First-principles data

Q: What does PBEsol give for orthorhombic YTiO3?
A: The density of states within about 0.4 eV of the Fermi level is 0.392 states/eV per atom, the spin polarisation near the Fermi level is 63.14 % and the largest spin moment on one atom is 0.659 μB.
In experiments on it, the ordered moment is 0.753 μB (for Ti, the component along the 7.6 Å axis, at 2 K, by neutron diffraction, on a powder).